Task: estimate the MACE-MPA-0 (machine-learned potential) result for Co₃IrSi₄ (R3).
Answer: volume 11.5 Å³ per atom

Q: What does DFT (PBEsol) give for NaLi₂CuO₂ (I4mm) ((001) plane strained biaxially by -1.5%)?
A: The strain normal to the (001) plane is 1.097 %.

Task: estimate the DFT (PBEsol) result for LuNbO₄ (I4₁/amd).
Answer: formation energy -3.19 eV per atom

Task: estimate the DFT (PBEsol) result for Pt8In2Te (P4/mmm) (-4.5% biaxial strain in the (001) plane, other dimensions held).
Answer: mean distance to the nearest neighbour 2.661 Å, shortest distance from Pt to its first shell of neighbours 2.602 Å and longest distance from Pt to its first shell of neighbours 2.785 Å

Task: estimate the PBE0@PBE result for α-quartz-type GaAsO₄ ((112̄0) plane strained biaxially by -3%).
Answer: theoretical smallest direct gap 5.737 eV

Q: What does DFT (PBEsol) give for Zr₄VC₅ (R3̄m) ((0001) plane strained biaxially by -1.5%)?
A: The density of states within about 0.2 eV of the Fermi level is 0.296 states/eV per atom, the energy relative to the unstrained cell is 8.943 meV/atom and the mean in-plane stress, positive in tension is -8.042 GPa.

Q: What does PBEsol+D3 give for SnSi6C7 (R3m) (-2.25% uniaxial strain along [0001], other dimensions held)?
A: The hole mass (harmonic mean over directions) is 0.615 m_e.

Task: estimate the DFT (PBE) result for SiSe₂ (I4̄2d) (constrained to the GeSe₂ lattice).
Answer: bulk modulus 13 GPa

Q: What does HSE06@PBE give for Ga₄TeSeS₂ (P3m1)?
A: The theoretical band gap is 0.94 eV.

As measured, WN (P-6m2) has a volume of 10.23 Å³/atom (diffraction).
Task: estimate the DFT (PBEsol) result for WC-type WN.
Answer: volume 10.1 Å³ per atom

Q: What does DFT-LDA give for AlB₇N₈ (Pmm2) (pressurized to 3 GPa)?
A: The mean electron effective mass is 0.49 electron masses.

Task: estimate the DFT (PBE) result for ZnGa2PbO6 (P-6m2).
Answer: density 6.750 g/cm³, mean distance to the nearest neighbour 2.063 Å, lattice constant a 3.476 Å, lattice constant c 11.94 Å and mean distance from the Ga site to its 7 nearest neighbours 2.269 Å

Task: estimate the rigid-ion Morse (force field) result for Si₂GeO₆ (C222) ((001) plane strained biaxially by +2%).
Answer: energy relative to the unstrained cell 4.766 meV/atom and mean in-plane stress, positive in tension 2.547 GPa

Task: estimate the r2SCAN meta-GGA result for GaB₂N₃ (P3m1).
Answer: lattice constant a 2.767 Å, lattice constant c 13.88 Å, density 4.812 g/cm³ and mean distance to the nearest neighbour 1.620 Å

Task: estimate the rigid-ion Morse (force field) result for ilmenite-type ZnSnO₃ (R3̄) ((101̄0) plane strained biaxially by +0.5%).
Answer: volume 11.3 Å³ per atom

Task: estimate the DFT (PBEsol) result for TaSiCSn (Pmm2) ((001) plane strained biaxially by -2.4%).
Answer: theoretical band gap 0.00 eV

Q: What does DFT (PBE) give for Zn₂STe (P4̄m2) ((001) plane strained biaxially by -1%) (remark: doubtful)?
A: The mean electronic relative permittivity is 7.709.

Q: What does DFT (PBEsol) give for MgCdZnO3 (Cm) (+3% uniaxial strain along [001])?
A: The volume is 13.2 Å³ per atom.

Task: estimate the TASK result for Ag2LiScCl6 (Fm-3m) (at 4.5 GPa).
Answer: hole mass (harmonic mean over directions) 1.244 m_e

Task: estimate the HSE06 hybrid DFT result for CsRbSnBr6 (F-43m).
Answer: theoretical smallest direct gap 2.438 eV

Task: estimate the r2SCAN meta-GGA result for Ti₃Ni₄ (R3̄).
Answer: formation energy -0.41 eV per atom

Q: What does HSE06@PBE give for In₂SeS (P6̄m2) ((0001) plane strained biaxially by +1.6%)?
A: The theoretical band gap is 0.90 eV.

Task: estimate the PBE+D3 result for CuSnO₂ (P4mm) (pressurized to 2 GPa).
Answer: theoretical band gap 0.00 eV

Q: What does DFT-LDA give for an ultrathin sheet of SnO (uniaxial ε = -3% along the shortest lattice translation)?
A: The theoretical band gap is 2.91 eV.

Task: estimate the DFT (PBEsol) result for Li₂VNbO₆ (R3̄) (remark: doubtful).
Answer: mean electron effective mass 0.53 electron masses

Q: What does DFT (PBEsol) give for ScCu₂InO₄ (C2/m)?
A: The formation energy is -1.79 eV per atom.

Task: estimate the PBE+D3(BJ) result for Sn₃SSe₅ (P3m1) (constrained to the Pt₃SSe₅ lattice).
Answer: mean distance to the nearest neighbour 2.619 Å and mean distance from the Sn site to its 6 nearest neighbours 2.625 Å

Task: estimate the r2SCAN meta-GGA result for V6SiAs (Pm-3).
Answer: density of states within about 0.2 eV of the Fermi level 0.949 states/eV per atom

Q: What does optB88-vdW give for Sn2VSe3Te3 (P3m1)?
A: The density of states within about 0.2 eV of the Fermi level is 0.718 states/eV per atom, the spin polarisation near the Fermi level is 40.97 % and the largest spin moment on one atom is 1.562 μB.

Task: estimate the B3LYP result for Si2GeSn (P3m1) (remark: doubtful: the step to a band edge, which was taken from another method's bands, may not hold here).
Answer: theoretical band gap 0.00 eV

In the lab, BAs (F-43m) shows a volume of 13.63 Å³/atom (diffraction).
Q: What does DFT-LDA give for cubic BAs (F-43m)?
A: The volume is 13.4 Å³ per atom.

Task: estimate the vdW-DF-cx result for Zn₂SbBr (P3m1).
Answer: theoretical band gap 0.00 eV